DFT results

compound & space group & system & experiment & theory & computed E_g^dir [eV] \\
\hline
B4AsN3 & P-43m & - & - & PBE & 0.579 \\
NaBiF4 & R-3m & - & - & GW (G0W0@PBE) & 7.166 \\
BaO₁₂Sb₄Sr & P2/m & ε_biax = -1.5% in the (001) plane & - & PBE & 3.145 \\
Li2Ca2Mg2O5 & P-3m1 & on the lattice of Li2Sr2Mg2O5 & - & HSE06@PBE & 5.186 \\
BiSbTe₃ & R3m & - & - & PBE0 & 0.777 \\
Sr2TiSnO6 & Fm-3m & on the lattice of Ba2TiSnO6 & - & LDA & 3.104 \\
BaCO₃ & Pnma & - & - & PBEsol+D3(BJ) & 4.218 \\
BP & P6̄m2 & P6̄m2 before relaxation & BP (F-43m): smallest direct gap = 4.25 eV (film, photo- and electroreflectance) & HSE03 & 1.076 \\
CrSi₂ & P6₄22 & [0001] axis strained by +2.4%, remaining dimensions unchanged & unstrained CrSi2 (P6222): smallest direct gap = 0.67 eV (optical absorption) & HSE06 & 1.652 \\
defect chalcopyrite CdGa₂Se₄ & - & ε_biax = -0.5% in the (001) plane & unstrained CdGa2Se4 (thiogallate, I-4): smallest direct gap = 2.32 eV (300 K, allowed transition, optical) & revTPSS & 1.496 \\
Cl₆CsInLiRb & F4̄3m & - & - & PBEsol & 2.899 \\
Cd₃MgTe₄ & P3m1 & under uniaxial strain of +1% in the [112̄0] direction & - & HSE06@PBE & 1.589 \\
Tl6SiGeF14 & Cmmm & - & - & PBEsol & 3.388 \\
Cu₂GaInO₄ & P3̄m1 & P = 6 GPa & - & PW91 & 1.220 \\
Mg₃O₄Zn & Cmmm & under uniaxial strain of +0.5% in the [100] direction & - & GLLB-SC & 5.762 \\
NNaO₂ & Imm2 & ε_biax = -3.6% in the (100) plane & unstrained NNaO2 (Imm2): optical gap = 3.14 eV (293 K) & GW (G0W0@PBE) & 6.824 \\